Calculated properties

Q: What does DFT (r2SCAN) give for Si8Ge7C in Pm (remark: doubtful: it includes the strain energy of another functional's geometry)?
A: The alloy formation enthalpy from the Pm parent compounds SiGe and SiC is 69.32 meV/atom.

Q: What does DFT (r2SCAN) give for Bi substituting for Ge in GeSi2O6 in C2 (1 in 4) (remark: doubtful: it includes the strain energy of another functional's geometry)?
A: The ΔE_sub is 4.04 eV.

Task: estimate the optB86b-vdW result for ordered Sr2ScTa0.5Nb0.5O6 in I4/mmm (remark: doubtful).
Answer: electron effective mass m* 0.44 m0

Task: estimate the DFT (r2SCAN) result for a neutral oxygen vacancy in antiperovskite Li3OCl (pure-element reservoirs, 40-atom supercell).
Answer: formation energy E_f 7.46 eV

Task: estimate the DFT (LDA) result for a neutral arsenic vacancy in B2AsSb in R3m (simulation box of 28 atoms).
Answer: total spin moment per cell 1 μ_B and largest local magnetic moment (spin contribution) 0.334 μ_B

Q: What does DFT-PBE give for a (0 1 0)-oriented surface of MoAg in P2_1/m (film thickness 6.1 Å) (remark: doubtful: it includes the strain energy of another functional's geometry)?
A: The γ_surf is 1.81 J/m2.

Q: What does DFT (r2SCAN) give for NbCo2Ni in P4/mmm (remark: doubtful: it includes the strain energy of another functional's geometry)?
A: The E_f is -0.08 eV per atom.

Q: What does DFT (LDA) give for a (1 0 0)-oriented surface of Si3CGe2 in I-4m2 (film thickness 7.2 Å)?
A: The mean NN distance is 2.124 Å, the height difference between the highest and lowest nuclei in the film is 6.282 Å and the minimum interatomic distance is 1.834 Å.

Q: What does DFT-PBE give for ordered Sr0.5Ca0.5H2 in Pmn2_1?
A: The unit cell dimension a is 3.736 Å, the unit-cell edge length b is 6.154 Å and the unit-cell edge length c is 7.049 Å.

Q: What does DFT (r2SCAN) give for a neutral Mg vacancy in LiMgAs in F-43m (48-atom cell)?
A: The average outward displacement of the defect's nearest neighbors is 0.110 Å and the maximum change in position of a host atom is 0.222 Å.

Q: What does DFT (r2SCAN) give for a sheet of VCl3 in R-3 (1 layer)?
A: The electron affinity is 5.99 eV.

Q: What does DFT-PBE give for a (0 1 0)-oriented surface of Ti2N2O in Cc (film thickness 5.2 Å)?
A: The γ_surf is 1.19 J/m2.

Q: What does DFT-PBEsol give for a neutral cadmium-on-arsenic antisite defect in Pd5CdAs in P4/mmm (pure-element reservoirs, 28-atom supercell)?
A: The formation energy E_f is 2.58 eV.

Task: estimate the hybrid DFT (HSE06) result for PbSnTe2 in P4/mmm.
Answer: calculated bandgap energy 0.31 eV

Task: estimate the DFT-PBE result for the (111) surface of NaTl-type LiCd in Fd-3m (3.9 Å film).
Answer: mean NN distance 2.694 Å, height difference between the highest and lowest nuclei in the film 2.639 Å and minimum interatomic distance 2.639 Å

Q: What does DFT (LDA) give for the (001) surface of V2Cl in C222 (23.0 Å film)?
A: The electronic density of states near the Fermi level (within about 0.2 eV) is 1.371 states/eV per atom.

Q: What does DFT (r2SCAN) give for chlorine at the sulfur position in wurtzite ZnS in P6_3mc (1/18 substitution)?
A: The ΔE_sub is 2.16 eV.

Task: estimate the DFT-PBEsol result for the (10-10) surface of C14 Mg2Y in P63/mmc (15.6 Å film).
Answer: γ_surf 0.95 J/m2

When Sr (Fm-3m) is measured, the volume is 56.32 Å³/atom (diffraction).
Q: What does DFT (LDA) give for hexagonal close-packed Sr?
A: The volume per atom is 46.1 Å^3/atom.

In experiments on CoSi (P213), the work function is 4.87 eV (polycrystal).
Q: What does DFT (LDA) give for a (0 0 1)-oriented surface of FeSi-type CoSi (film thickness 6.6 Å)?
A: The E_vac − E_F is 4.80 eV.

Q: What does PBEsol+D3 give for Mg18Te17S in R3m?
A: The calculated widest band gap in the vicinity of the Fermi level is 2.382 eV and the calculated energy gap between occupied and unoccupied states is 2.382 eV.

As measured, Na2Te (Fm-3m) has a volume of 32.60 Å³/atom (diffraction).
Task: estimate the PET-MAD-S 1.6+D3(BJ) (machine-learned potential) result for Na2Te in I4/mmm.
Answer: volume per atom 31.0 Å^3/atom

Task: estimate the DFT-PBE result for WVC2 in Pmm2.
Answer: unit cell dimension a 2.778 Å, unit-cell edge length b 2.880 Å and unit-cell edge length c 4.981 Å

Q: What does DFT (LDA) give for the (11-20) surface of Zn5Se4Te in R3m (6.0 Å film)?
A: The γ_surf is 0.50 J/m2.